Calculated properties

Task: estimate the r2SCAN result for orthorhombic PdSe₂.
Answer: enthalpy of formation -0.32 eV per atom

Task: estimate the LDA result for gamma AlTi.
Answer: enthalpy of formation -0.41 eV per atom
In the lab, AlTi (P4/mmm) shows a formation enthalpy of -72.7 kJ/mol.

Task: estimate the r2SCAN result for VAgRb₂S₄ [#70].
Answer: enthalpy of formation -1.13 eV per atom

Q: What does RPBE give for ordered Ba₀.₆Sr₀.₄TiO₃ [#12]?
A: The enthalpy of formation is -2.91 eV per atom.